CsPb2Br5 (I4/mcm): calculated and measured properties

Lattice constant c. Calculations give 14.54 Å with DFT (LDA). Experiment gives 15.197 Å (powder XRD).

Lattice constant a. Calculations give 8.255 Å with DFT (LDA). Experiment gives 8.493 Å (layered tetragonal, single crystal, 300 K, single-crystal XRD) and 8.476 Å (powder XRD).

Band gap. Calculations give 3.28 eV with SCAN, 2.85 eV with DFT (LDA), 2.98 eV with DFT-PBE, 2.89 eV with PBEsol+D3 and 3.83 eV with HSE06@PBE. Measurements give 3.26 eV (optical gap, tetragonal, powder, UV-visible absorption spectroscopy), 3.8 eV (optical gap, powder, diffuse reflectance onset), 3.4 eV (optical gap, tetragonal layered, single crystal, UV-vis absorption) and 3.54 eV (optical gap, tetragonal layered, powder, solid-state electronic absorption).